DFT results

Task: estimate the vdW-DF2 result for tetragonal F₄MnNi (space group P4/nbm).
Answer: largest atomic spin magnetic moment 4.590 Bohr magnetons

Task: estimate the GGA-PBE result for orthorhombic ordered Hf₀.₇₅Zr₀.₂₅O₂ (space group Amm2) (-0.8% biaxial strain in the (001) plane).
Answer: computed band-gap energy 4.45 eV

Task: estimate the PET-OMat-S (machine-learned potential) result for monoclinic ordered TiSi₀.₅Ge₀.₅ (space group P2/m).
Answer: volume per atom 15.4 Å³ per atom

Q: What does GGA-PBE give for rock-salt AsGa (space group Fm3̄m)?
A: The volume per atom is 19.6 Å³ per atom.
Experiment gives AsGa (F-43m) a volume of 22.59 Å³/atom (diffraction).

Task: estimate the GGA-PBE result for face-centered cubic W (remark: doubtful).
Answer: DOS within ~0.2 eV of E_F 1.300 states/eV per atom

Q: What does GLLB-SC give for trigonal H₃Li₂Na (space group P3̄m1) (+2% uniaxial strain along [11-20], other dimensions held)?
A: The computed smallest valence-to-conduction band gap at the same k-point is 7.569 eV.

Q: What does rigid-ion Morse (force field) give for tetragonal Cu₂O₂Sr (space group I4₁/amd) (+2% biaxial strain in the (001) plane) (remark: doubtful: it relaxed to a cell whose proportions differ from the given one's by over 8%)?
A: The strain energy is 3.007 meV atom⁻¹ and the mean in-plane stress σ_∥ (positive = tensile) is 1.668 GPa.

Q: What does PW91 give for Sr2CP2Cl2 (space group C2/m) (-3% biaxial strain in the (001) plane)?
A: The m_e* is 2.24 m_e.

Q: What does WC give for monoclinic B₄CoPd₃ (space group Pm)?
A: The computed band-gap energy is 0.00 eV.

Task: estimate the GGA-PBE result for monoclinic AgAuIn₂Sn₆ (space group C2).
Answer: DOS within ~0.2 eV of E_F 0.424 states/eV per atom

Q: What does GGA-PBEsol give for Sc3AlO6 (space group Pm)?
A: The ΔH_f is -3.28 eV atom⁻¹.

Q: What does r²SCAN give for alpha-NaS (remark: doubtful: it includes the strain energy of another functional's geometry)?
A: The ΔH_f is -1.02 eV atom⁻¹.
Experimentally, NaS (P-62m) has a formation enthalpy of -94.9 kcal/mol for Na2S2 (298 K).

Task: estimate the PET-OMat-S+D3(BJ) (machine-learned potential) result for orthorhombic Sb₂Se₃ (space group Pnma) (-4.5% uniaxial strain along [001]).
Answer: volume per atom 26.0 Å³ per atom
As measured, unstrained Sb2Se3 (Pnma) has a volume of 27.09 Å³/atom (diffraction).

Q: What does DFT-LDA give for orthorhombic ordered GaP₀.₂₅As₀.₇₅ (space group Amm2) (-1.5% biaxial strain in the (001) plane)?
A: The direction-averaged hole mass m_h (harmonic mean) is 0.101 m_e.

Q: What does GGA-PBEsol give for monoclinic C₃Si₅ (space group Pm)?
A: The DOS within ~0.2 eV of E_F is 0.239 states/eV per atom.

Q: What does PET-OMat-S (machine-learned potential) give for cubic MoNiO₆Pb₂ (space group Fm3̄m)?
A: The volume per atom is 12.8 Å³ per atom.

Task: estimate the MACE-MPA-0 (machine-learned potential) result for hexagonal MnTe (space group P6₃/mmc) (+1.5% biaxial strain in the (11-20) plane).
Answer: strain energy 1.664 meV atom⁻¹ and mean in-plane stress σ_∥ (positive = tensile) 0.745 GPa

Q: What does PET-OMat-S (machine-learned potential) give for WC-type MoN (space group P-6m2) (+3% biaxial strain in the (0001) plane, other dimensions held)?
A: The frequency of the lowest Γ-point optical mode (negative values denote imaginary frequencies) is 302.5 1/cm.

Q: What does r²SCAN give for cubic AgAlLi₂ (space group Fm3̄m)?
A: The DOS within ~0.2 eV of E_F is 0.286 states/eV per atom and the average v_F is 11.13 10⁵ m/s.

Q: What does GGA-PBEsol give for CaIn2Al2 (space group Imm2)?
A: The DOS within ~0.2 eV of E_F is 0.306 states/eV per atom.

Q: What does HSE06@PBE give for orthorhombic AsO₄Ta (space group Pnna)?
A: The computed smallest valence-to-conduction band gap at the same k-point is 4.391 eV.

Task: estimate the SevenNet-0+D3(BJ) (machine-learned potential) result for tetragonal N₂SeTh₂ (space group I4/mmm).
Answer: polycrystalline shear modulus in the Voigt-Reuss-Hill approximation 26.67 GPa, polycrystalline Young's modulus (Hill) 72.71 GPa, elastic stiffness constant C11 176.4 GPa, elastic stiffness constant C12 58.71 GPa, elastic stiffness constant C13 51.52 GPa and elastic stiffness constant C33 130.7 GPa

Task: estimate the GGA-PBE result for rhombohedral AgBiO₂ (space group R3̄m).
Answer: volume per atom 18.9 Å³ per atom

Q: What does GGA-PBEsol give for Ni3Cd3Te4 (space group Pm) (-2.4% biaxial strain in the (010) plane, other dimensions held)?
A: The DOS within ~0.2 eV of E_F is 0.460 states/eV per atom, the strain energy is 8.848 meV atom⁻¹ and the mean in-plane stress σ_∥ (positive = tensile) is -2.906 GPa.